Computed values

r2SCAN+D3(BJ) gives a neutral Ta vacancy (next to 3 S and 4 Se) in PdTa2S3Se3 (Cm) (27-atom cell) a mean outward shift of the defect site's first shell of neighbours of 0.104 Å and a largest shift of a host atom of 0.691 Å. HSE06@PBE predicts that a (010)-oriented monoclinic zirconium dioxide surface (P2₁/c) (5.2 Å film) has an ionization potential of 5.09 eV. DFT-PBEsol gives a (112̄0)-oriented trigonal ordered CdS₀.₅Se₀.₅ surface (P3m1) (6.3 Å film) a calculated band gap of 1.88 eV. DFT-PBEsol gives the neutral Na vacancy (V(Na)) in rhombohedral NaTaN₂ (R3̄m) (28-atom cell, from the pure elements) (remark: doubtful) a formation energy of 2.61 eV. HSE06@PBE predicts that the (001) surface plane of cubic lithium iodide (LiI) (Fm3̄m) (5.9 Å film) has an ionization potential of 6.70 eV. In experiments on LiI (Fm-3m), the ionisation energy is 7.3 eV (photoemission threshold). HSE06@PBE gives the (11-20) surface of K2PtC2 (P-3m1) (5.2 Å film) an ionization potential of 2.03 eV. DFT (r2SCAN) gives orthorhombic ordered ZnS₀.₈Se₀.₂ (Imm2) a volume of 20.1 Å³/atom. SevenNet-l3i5 (machine-learned potential) predicts that tetragonal nickel disilicide (NiSi₂) (I4/mcm) has a volume of 12.4 Å³/atom. Experiment gives NiSi2 (Fm-3m) a volume of 13.17 Å³/atom (diffraction). DFT-PBEsol gives a (101̄0)-oriented wurtzite zinc sulphide surface (P6₃mc) (13.1 Å film) an electron affinity of 3.73 eV. Measurements on ZnS (zincblende, F-43m) find an electron affinity of 3.9 eV. r2SCAN+D3(BJ) predicts that a (112̄0)-oriented rhombohedral ordered Mg₀.₂Cd₀.₈Se surface (R3m) (4.4 Å film) has a calculated band gap of 2.45 eV. DFT (r2SCAN) predicts that a neutral V vacancy (site 1 of 2) in YInV2O8 (I-4) (24-atom cell, from the pure elements) has a formation energy of 15.53 eV. DFT-PBEsol predicts that orthorhombic YScAl₂O₆ (Imm2) has an electron effective mass of 1.43 m_e. WC gives the neutral C vacancy (V(C)) in orthorhombic silicon carbide (SiC) (Imm2) (under +2.25% of biaxial strain in the (110) plane, 32-atom cell, Si-rich) (remark: doubtful: it includes the strain energy of another functional's geometry) a formation energy of 3.68 eV. rev-vdW-DF2 gives hexagonal Ni₂SbTe₂ (P6₃/mmc) a formation energy of -0.28 eV/atom. DFT-PBEsol predicts that hexagonal AlVC₂ (P6₃mc) (remark: doubtful) has a static dielectric constant of 30.5. DFT (r2SCAN) predicts that the neutral Zn vacancy (V(Zn)) in trigonal ordered Mg₀.₅Zn₀.₅Se (P3m1) (36-atom cell, from the pure elements) (remark: doubtful: it includes the strain energy of another functional's geometry) has a formation energy of 4.03 eV.